LiCu2PS4 (space group Pmn21)
functional: hybrid DFT (HSE06)
calculated least direct gap: 2.85 eV

O₁₃S₃Te₂ (space group No. 5)
functional: hybrid DFT (HSE06)
calculated least direct gap: 4.59 eV
calculated band gap with spin-orbit coupling: 4.50 eV

Cu₂CdO₄ (copper cadmium oxide) (space group No. 70)
functional: hybrid DFT (HSE06)
calculated least direct gap: 2.36 eV
calculated band gap with spin-orbit coupling: 2.19 eV

Ca4WO7 (space group P21)
functional: hybrid DFT (HSE06)
calculated least direct gap: 4.51 eV
density: 4.69 g/cm³
energy above competing phases: 53 meV/atom

Mo₇S₁₃ (molybdenum sulfide) (space group No. 31)
functional: hybrid DFT (HSE06)
calculated least direct gap: 0.49 eV

Ir2Mo3O12 (space group R-3c)
functional: hybrid DFT (HSE06)
calculated least direct gap: 2.72 eV

ZnGaAlO₄ (zinc gallium aluminum oxide) (space group No. 74)
functional: hybrid DFT (HSE06)
calculated least direct gap: 5.18 eV
calculated band gap with spin-orbit coupling: 5.10 eV

MoPo₂ (space group No. 194)
functional: hybrid DFT (HSE06)
calculated least direct gap: 1.25 eV

Ni2V2O7 (space group C2/m)
functional: hybrid DFT (HSE06)
calculated least direct gap: 3.28 eV

BiSc₃O₆ (bismuth scandium oxide) (space group No. 206)
functional: hybrid DFT (HSE06)
calculated least direct gap: 3.09 eV
calculated band gap with spin-orbit coupling: 2.88 eV

Sr₂CaO₃ (strontium calcium oxide) (space group No. 12)
functional: hybrid DFT (HSE06)
calculated least direct gap: 5.01 eV
calculated band gap with spin-orbit coupling: 4.86 eV

BeGeN2 (space group Pmc21)
functional: hybrid DFT (HSE06)
calculated least direct gap: 4.81 eV
calculated band gap with spin-orbit coupling: 4.81 eV
expt.: band gap 4.9 eV (powder, diffuse reflectance)